Task: estimate the r²SCAN result for Mn₃Ni₆InGa₂ (P3̄m1, #164) (remark: doubtful: it includes the strain energy of another functional's geometry).
Answer: formation energy -0.32 eV per atom

Task: estimate the MACE-MPA-0 (machine-learned potential) result for BaCaGa8 (Cmmm).
Answer: formation energy -0.41 eV per atom

Task: estimate the PBE+D3 result for HgZnTe₂ (P3m1, #156) (remark: doubtful: it includes the strain energy of another functional's geometry).
Answer: formation energy -0.25 eV per atom

Q: What does PET-OMat-S (machine-learned potential) give for CoNiIn₂ (P4/mmm, #123)?
A: The formation energy is 0.02 eV per atom.

Task: estimate the PW91 result for ditantalum pentoxide (Cmmm, #65) (remark: doubtful: it includes the strain energy of another functional's geometry).
Answer: formation energy -2.94 eV per atom
Experiment gives Ta2O5 (phase not stated) a formation enthalpy of -489 kcal/mol (298 K).

Q: What does optB88-vdW give for Ag₃In (C2/m, #12) (remark: doubtful: it includes the strain energy of another functional's geometry)?
A: The formation energy is 0.02 eV per atom.

Q: What does TPSS give for an ultrathin sheet of Ga₃TeSe₂ (remark: doubtful: it includes the strain energy of another functional's geometry)?
A: The formation energy is -0.51 eV per atom.

Q: What does LDA give for β-gallium monoselenide (P6₃/mmc, #194)?
A: The formation energy is -0.57 eV per atom.
Experimentally, GaSe (phase not stated) has a formation enthalpy of -35 kcal/mol (298 K, combustion calorimetry).

Q: What does PBE+D4 give for Ga₄AlP₅ (Imm2, #44) (remark: doubtful: it includes the strain energy of another functional's geometry)?
A: The formation energy is -0.48 eV per atom.

Task: estimate the MACE-MPA-0 (machine-learned potential) result for InScAl₂O₆ (P2₁/c, #14).
Answer: formation energy -2.75 eV per atom

Q: What does vdW-DF-C09 give for BaZrAl₄Si₄ (P2/m, #10)?
A: The formation energy is -0.24 eV per atom.

Task: estimate the MACE-MPA-0 (machine-learned potential) result for BeZnO₂ (Cm, #8).
Answer: formation energy -2.18 eV per atom

Task: estimate the SevenNet-l3i5 (machine-learned potential) result for CrMoCN (P3m1).
Answer: formation energy -0.15 eV per atom

Task: estimate the r²SCAN result for cupric selenide (F4̄3m, #216).
Answer: formation energy -0.19 eV per atom
As measured, CuSe (P63/mmc) has a formation enthalpy of -41 kJ/mol (298 K, thermochemical tables).

Task: estimate the GGA-PBEsol result for KFe₂S₃ (Cmcm, #63) (remark: doubtful).
Answer: formation energy -0.76 eV per atom

Task: estimate the GGA-PBE result for cubic germanium(II) telluride (Fm3̄m, #225) (remark: doubtful: it includes the strain energy of another functional's geometry).
Answer: formation energy -0.06 eV per atom
Experimentally, GeTe (R3m) has a formation enthalpy of -7.8 kcal/mol (298 K).

Task: estimate the GGA-PBE result for Si₂SnGe (P4/mmm, #123).
Answer: formation energy 0.40 eV per atom

Task: estimate the PET-OMat-S (machine-learned potential) result for MgLaAuAl (F4̄3m, #216).
Answer: formation energy -0.49 eV per atom

Q: What does MACE-MPA-0 (machine-learned potential) give for Zn₃CdO₄ (Pm3̄m, #221)?
A: The formation energy is -1.28 eV per atom.

Task: estimate the GGA-PBE result for WMo₂Si₆ (C222, #21) (remark: doubtful: it includes the strain energy of another functional's geometry).
Answer: formation energy -0.39 eV per atom

Q: What does optB88-vdW give for 4H-niobium(IV) selenide (remark: doubtful: it includes the strain energy of another functional's geometry)?
A: The formation energy is -0.86 eV per atom.

Task: estimate the rev-vdW-DF2 result for an ultrathin sheet of H₄CdZnO₄ (P2/m, #10) (layer number N = 1).
Answer: formation energy -1.09 eV per atom

Q: What does GGA-PBEsol give for Si₇C (P4̄3m, #215)?
A: The formation energy is 0.17 eV per atom.

Q: What does GGA-PBEsol give for Sn₃Si₂Ge (I4̄m2, #119)?
A: The formation energy is 0.13 eV per atom.

Task: estimate the GGA-PBEsol result for platinum(IV) selenide (Pa3̄, #205).
Answer: formation energy -0.24 eV per atom

Task: estimate the LAK result for ZrSn₃Se₈ (P3̄m1, #164) (remark: doubtful: it includes the strain energy of another functional's geometry).
Answer: formation energy -0.55 eV per atom

Task: estimate the GGA-PBE result for rock-salt lead monotelluride (Fm3̄m, #225).
Answer: formation energy -0.40 eV per atom
When it is measured, the formation enthalpy is -69.5 kJ/mol, or -0.36 eV/atom.

Task: estimate the PET-MAD-S 1.6+D3(BJ) (machine-learned potential) result for Sb4Se3Te2S (Cm).
Answer: formation energy -0.22 eV per atom

Task: estimate the PET-OMAD-S (machine-learned potential) result for Mg2AsI (R3m).
Answer: formation energy -0.63 eV per atom

Q: What does MACE-MPA-0 (machine-learned potential) give for an ultrathin sheet of CuSnO₂ (P4mm, #99) (layer number N = 1) (remark: doubtful: it includes the strain energy of another functional's geometry)?
A: The formation energy is -0.95 eV per atom.

Task: estimate the PW91 result for Mn2GaAl (Pmmm) (remark: doubtful: it includes the strain energy of another functional's geometry).
Answer: formation energy -0.21 eV per atom

Q: What does LDA give for Ti4VN5 (Immm) (remark: doubtful: it includes the strain energy of another functional's geometry)?
A: The formation energy is -2.09 eV per atom.